{"formula": "ordered Sn0.5Ge0.5Se", "sg": "Pmc2_1, #26", "case": "ultrathin sheet, thickness 1 layer", "xc": "rev-vdW-DF2", "calculated energy band gap [eV]": 1.03}
{"formula": "ordered Al0.25In0.5Ga0.25Te", "sg": "I222, #23", "xc": "HSE03", "remark": "doubtful: the step to a band edge, which was taken from another method's bands, may not hold here", "calculated energy band gap [eV]": 0.00}
{"formula": "ordered ZnSe0.5Te0.5(11-20)", "sg": "R3m, #160", "case": "thickness t = 6.3 Å", "xc": "DFT (LDA)", "calculated energy band gap [eV]": 1.58, "measured": "bulk ZnSe0.5Te0.5 (alloy, F-43m): band gap 2.3 eV"}
{"formula": "ordered Cd0.5Zn0.5O", "sg": "Pmc2_1, #26", "xc": "revPBE", "calculated energy band gap [eV]": 0.19}
{"formula": "luzonite-type In0.75Ga0.25As", "sg": "P-43m, #215", "xc": "PBE+D3", "calculated energy band gap [eV]": 0.00, "measured": "In0.75Ga0.25As (alloy, F-43m): band gap 0.57 eV (13 K, photoluminescence)"}
{"formula": "hawleyite (CdS)", "xc": "DFT-HSE06", "calculated energy band gap [eV]": 2.08, "measured": "band gap 2.4 eV (zincblende, 300 K, direct)"}
{"formula": "AlN(110)", "sg": "F-43m, #216", "case": "thickness t = 12.4 Å", "xc": "DFT-HSE06", "calculated energy band gap [eV]": 3.99, "measured": "bulk AlN (zincblende, F-43m): band gap 5.4 eV (0 K)"}
{"formula": "MoB2", "case": "(11-20) surface slab, thickness ≈ 11 Å, Nb substituted for the outermost Mo", "xc": "rev-vdW-DF2", "calculated energy band gap [eV]": 0.00}
{"formula": "Zr2CN", "sg": "P4/mmm", "case": "(110) surface, 9.3 Å film", "xc": "AM05", "calculated energy band gap [eV]": 0.00}
{"formula": "W3NbS5Se3", "sg": "Cm, #8", "xc": "PBE+D3(BJ)", "calculated energy band gap [eV]": 0.00}
{"formula": "Al6AsP2Sb3", "sg": "Cm, #8", "xc": "DFT-PBE", "calculated energy band gap [eV]": 0.44}
{"formula": "ordered Cd0.5Zn0.5S0.5Se0.5(11-20)", "sg": "R3m, #160", "case": "thickness t = 6.1 Å", "xc": "HSE06@PBE", "calculated energy band gap [eV]": 2.65, "measured": "Cd0.5Zn0.5S0.5Se0.5 (wurtzite, P63mc): band gap 2.43 eV (film, 300 K, optical transmission)"}
{"formula": "zinc-blende BiGa(110)", "case": "thickness t = 13.4 Å", "xc": "DFT-r2SCAN", "remark": "doubtful: so small a gap may close between the k-points", "calculated energy band gap [eV]": 0.04}
{"formula": "γ-InSe", "sg": "R3m, #160", "xc": "r²SCAN+D3(BJ)", "calculated energy band gap [eV]": 0.69, "measured": "band gap 1.32 eV (rhombohedral, indirect)"}
{"formula": "SnSi2O6", "sg": "C2, #5", "xc": "DFT-HSE06", "calculated energy band gap [eV]": 5.05}
{"formula": "NbTa2N3(10-10)", "sg": "P-62m, #189", "case": "thickness t = 9.0 Å", "xc": "DFT-PBE", "calculated energy band gap [eV]": 0.00}
{"formula": "ordered ZnS0.5Se0.5(11-20)", "sg": "P3m1, #156", "case": "thickness t = 7.9 Å", "xc": "DFT-HSE06", "calculated energy band gap [eV]": 3.41}
{"formula": "B2PSb(11-20)", "sg": "P3m1, #156", "case": "thickness t = 6.9 Å", "xc": "DFT-r2SCAN", "calculated energy band gap [eV]": 0.70}
{"formula": "Pt3TeSSe4", "case": "sheet", "xc": "DFT-HSE06", "calculated energy band gap [eV]": 1.68}
{"formula": "NaNCO", "sg": "R3m", "case": "(11-20) surface, 6.9 Å film", "xc": "HSE06@PBE", "calculated energy band gap [eV]": 5.91}
{"formula": "AlAgCo(100)", "sg": "I4mm, #107", "case": "thickness t = 7.3 Å", "xc": "DFT-PBEsol", "calculated energy band gap [eV]": 0.00}
{"formula": "ordered CdS0.5Se0.5(11-20)", "sg": "R-3m, #166", "case": "thickness t = 3.9 Å", "xc": "DFT-PBEsol", "calculated energy band gap [eV]": 0.95}
{"formula": "Ge2BiSbTe5(010)", "sg": "Cm, #8", "case": "thickness t = 12.1 Å", "xc": "HSE06@PBE", "remark": "doubtful", "calculated energy band gap [eV]": 1.01}
{"formula": "MgKAs(100)", "sg": "P4/nmm, #129", "case": "thickness t = 11.4 Å", "xc": "DFT-PBE", "calculated energy band gap [eV]": 0.82}